At the DFT-HSE06 level, MoTeO₆ [R3̄] shows a calculated least direct gap of 3.39 eV and a calculated band gap with spin-orbit coupling of 2.87 eV.
According to DFT-HSE06, MgSn2F10·2H2O [P-1] has a calculated least direct gap of 7.01 eV.
According to DFT-HSE06, Li4Mg24Zn8Hf3O40 [P1] has a calculated least direct gap of 5.12 eV.
According to r2SCAN+D4, Cd(NH3)F2 [Cm] has a calculated least direct gap of 4.12 eV.
According to DFT-HSE06, Ga2Al4CrV4SiO24 [P1] has a calculated least direct gap of 3.06 eV.
According to DFT-HSE06, Ba3SrCu2Sc2O6Te2 [P4mm] has a calculated least direct gap of 2.22 eV and a calculated band gap with spin-orbit coupling of 1.99 eV.
At the DFT-HSE06 level, SrAl₄O₇ [C2/c] shows a calculated least direct gap of 5.55 eV, a density of 3.25 g/cm³ and an energy above competing phases of 1 meV/atom. Measurements on SrAl4O7 (C2/c) find an optical gap of 5.11 eV (powder, doped with 15% Dy3+, combustion synthesis, UV absorption). Measurements on SrAl4O7 (β, orthorhombic, Cmme) find a density of 4.84 g/cm³ (single crystal, X-ray density, phase prepared at high pressure).
At the DFT-HSE06 level, BiIrS [P2₁3] shows a calculated least direct gap of 1.76 eV and a calculated band gap with spin-orbit coupling of 1.21 eV.
At the DFT-HSE06 level, Ge₂SeS [P2₁/m] shows a calculated least direct gap of 1.60 eV. In experiments on Ge2SeS (alloy, Pnma), the smallest direct gap is 1.38 eV (polarised absorption and photoreflectance).
According to DFT-HSE06, Ca₃Mg₂Cu₂As₄ [P3̄m1] has a calculated least direct gap of 1.46 eV and a calculated band gap with spin-orbit coupling of 0.87 eV.
According to DFT-HSE06, SnWO4 [Pbcn] has a calculated least direct gap of 3.35 eV. Measurements on SnWO4 (β, cubic, P213) find a band gap of 2.6 eV.
At the DFT-HSE06 level, PbHfN₂ [P3̄m1] shows a calculated least direct gap of 0.90 eV.
At the DFT-HSE06 level, Rb₄AsBr₃ [P2₁] shows a calculated least direct gap of 1.48 eV.
At the DFT-HSE06 level, LaYSiO₄Te [Pbcm] shows a calculated least direct gap of 3.15 eV.
At the DFT-HSE06 level, NaCdInI3Br [Pnma] shows a calculated least direct gap of 2.78 eV and a calculated band gap with spin-orbit coupling of 2.61 eV.
At the DFT-HSE06 level, KH₂S₃ [P1] shows a calculated least direct gap of 3.11 eV.